- CdAs2O6 in P-31m, +0.75% biaxial strain in the (0001) plane: PBEsol lattice parameter a 4.916 angstrom, c-axis length 4.857 angstrom, ρ 5.852 g/cm³, average nearest-neighbor distance 1.908 angstrom, smallest first-neighbour distance of oxygen 1.857 angstrom, first-shell O bond distance (max.) 1.857 angstrom [observed: unstrained CdAs2O6 (P-31m): a = 4.827, c = 4.866 Å (293 K, diffraction)]